Simulation summary

| compound | space group | system | functional | remark | result | experiment |
|---|---|---|---|---|---|---|
| Zn₂Al₂O₅ | P6₃/mmc | under biaxial strain of -1% in the (10-10) plane | PBEsol | - | V/N 10 Å3/atom | - |
| MnMoGe2 | P21 | +2% biaxial strain in the (001) plane, other dimensions held | PBE | - | electronic DOS in a window of about ±0.2 eV centered on the Fermi energy 0.562 states/eV per atom; spin polarisation near the Fermi level 2.06 %; largest local spin magnetic moment μ_spin 2.809 μ_B; E_strain 11.41 meV/atom; half-trace of the in-plane stress tensor (compression negative) 6.092 GPa | - |
| GaInAsSb | R3m | - | LDA | - | V/N 28 Å3/atom | - |
| BaTeSe | Fmmm | under biaxial strain of +1% in the (010) plane | PET-OMat-S (machine-learned potential) | - | V/N 37 Å3/atom | - |
| BiRuO₃ | R3c | - | rSCAN | doubtful: it includes the strain energy of another functional's geometry | formation enthalpy -1.1 eV per atom | - |
| ZnHfP₂ | R3m | - | PBE | - | conduction-band effective mass 0.86 m_0 | - |
| ordered AlAs₀.₅Sb₀.₅ | P4/mmm | using the Al₂PSb cell parameters | r2SCAN | - | avg. NN distance rNN 2.707 Å; ⟨d⟩ from the As site to its 6 NNs 2.717 Å | - |
| KSnO₃ | P4mm | [100], [001] shear strain component = +3.6% | PBE | - | electronic DOS in a window of about ±0.2 eV centered on the Fermi energy 0.985 states/eV per atom; E_strain 1.363 meV/atom; tangential stress 0.698 GPa | - |
| PbCdS₂O₆ | Pm | uniaxial [001] strain of +2% | LDA | - | V/N 13 Å3/atom | - |
| HfSiC₂ | R3m | under 3 GPa pressure | PBE | - | calculated direct band gap 1.259 eV | - |
| trigonal Mg₃As₂ | - | - | PBEsol | - | elastic stiffness constant C33 94.31 GPa; elastic stiffness constant C44 27.24 GPa; isotropic Poisson ratio (VRH) 0.301; longitudinal sound velocity vl (polycrystalline) 5.097 km/s; S-wave velocity of the polycrystalline material 2.718 km/s; elastic Debye temperature θD 327.6 K | - |
| Cd₄TeSe₂S | P-42m | - | HSE06 | - | calculated energy band gap 1.2 eV | - |
| GaScBN3 | Amm2 | - | LDA | - | hole effective mass mh* harmonically averaged over directions 3.529 m_0 | - |
| ordered Al₀.₅Ga₀.₅P | P-4m2 | ordered, space group P-4m2, 67% unlike pairs | PBE | - | V/N 21 Å3/atom | - |
| ScInN2 | P4/nmm | - | HSE03 | - | calculated energy band gap 1.4 eV | - |
| hexagonal Co₂Ge | P6₃/mmc | under 6 GPa pressure | WC | - | electronic DOS in a window of about ±0.2 eV centered on the Fermi energy 1.057 states/eV per atom | - |
| Ta₃NiAl₂C | Fd-3m | - | PBE | - | largest local spin magnetic moment μ_spin 0.000 μ_B | - |
| RbMn3F12 | I4/m | - | PBE+U | - | formation enthalpy -2.3 eV per atom | - |
| bcc Mg | - | - | PBEsol | - | V/N 22 Å3/atom | Mg (P63/mmc): volume 23.79 Å³/atom (diffraction) |
| Ga₂AlAs₃ | Imm2 | uniaxial [010] strain of +2% | PET-OMAD-S (machine-learned potential) | - | E_strain 2.603 meV/atom; σ (uniaxial, tension positive) 1.826 GPa | - |
| bcc Fe | Im-3m | started as Fmmm | PBE | - | V/N 11 Å3/atom | volume 11.77 Å³/atom (300 K, diffraction) |
| R-Nb₂O₅ | C2/m | uniaxial [100] strain of +1% | PET-OMat-S (machine-learned potential) | - | E_strain 0.730 meV/atom; σ (uniaxial, tension positive) 1.593 GPa | - |
| cubic LaAlO₃ | - | - | MACE-MPA-0 (machine-learned potential) | - | lowest ω_opt(Γ) (< 0 if imaginary) 125.5 1/cm | - |
| CdMnO₂ | C2/m | uniaxial [100] strain of +1.6% | PET-OMat-S (machine-learned potential) | - | V/N 13 Å3/atom | - |